Computed values

Formula & Symmetry & Case & Method & Remark & Volume [Å³ per atom] & experiment \\
\hline
ordered Sn0.25Si0.25Ge0.5 & #8 & biaxial ε∥ = -1%, (100) plane & PET-OMAD-S (machine-learned potential) & - & 24 & - \\
cobalt gold silicide (CoAuSi2) & #31 & -3.6% uniaxial strain parallel to [100] & SevenNet-0 (machine-learned potential) & doubtful: it relaxed to a cell whose proportions differ from the given one's by over 8% & 14 & - \\
ordered Ge0.5Si0.5O2 & #5 & biaxial ε∥ = +0.8%, (001) plane & SevenNet-l3i5 (machine-learned potential) & - & 17 & - \\
cubic spinel ZnIn2O4 & - & - & PBE & - & 13 & - \\
Nb4Sb2O & #187 & - & WC & - & 19 & - \\
AuSbS2 & #12 & at p = 1 GPa & PBE+D3(BJ) & - & 20 & - \\
Hf3Ni & P63/mmc & at 5 GPa & CHGNet 0.3.0 (machine-learned potential) & - & 18 & - \\
ordered PtSe1.5Te0.5 & #164 & biaxial ε∥ = -1%, (0001) plane & r2SCAN+D3(BJ) & - & 22 & - \\
CsY2CAs & #99 & biaxial ε∥ = +1%, (001) plane & PET-MAD-S 1.6 (machine-learned potential) & - & 35 & - \\
Zr5Se6Te4 & P3m1 & - & rev-vdW-DF2 & - & 27 & - \\
δ-Al3Ni2 & - & - & EAM (force field) & - & 16 & - \\
cobalt zinc telluride (CoZnTe2) & #160 & -1.5% uniaxial strain parallel to [1-100] & PBEsol & - & 25 & - \\
yttrium aluminum oxide (YAl3O6) & #12 & - & PBE & - & 12 & - \\
SrCaPCl & #123 & - & PET-MAD-S 1.6 (machine-learned potential) & - & 27 & - \\
Mg2Zn3O5 & Cm & -2.4% biaxial strain in the (001) plane & PBEsol & - & 12 & - \\
B2NP & #25 & at p = 1 GPa & PBE+D3(BJ) & - & 12 & - \\
AgBS2 & R3m & - & PET-OMAD-S (machine-learned potential) & - & 16 & - \\
SnGe2N4 & #11 & biaxial ε∥ = -0.5%, (100) plane & r2SCAN & - & 14 & - \\
MnFePtCo & Pmmm & - & PET-OMat-S (machine-learned potential) & - & 12 & - \\
GeSn2Zn3O6 & #25 & at p = 6 GPa & PBE+D3(BJ) & - & 13 & - \\
HfSiSe & #129 & biaxial ε∥ = +1%, (001) plane & PET-OMat-S (machine-learned potential) & - & 18 & unstrained HfSiSe (P4/nmm): volume 18.27 Å³/atom (diffraction) \\
strontium germanide (SrGe2) & #164 & - & PBE & - & 26 & volume 25.11 Å³/atom (diffraction) \\
Sc2PI & #69 & at p = 3 GPa & PBEsol & - & 21 & - \\
barium calcium vanadium oxide (BaCaVO4) & #107 & biaxial ε∥ = -1.5%, (100) plane & PBEsol & - & 13 & - \\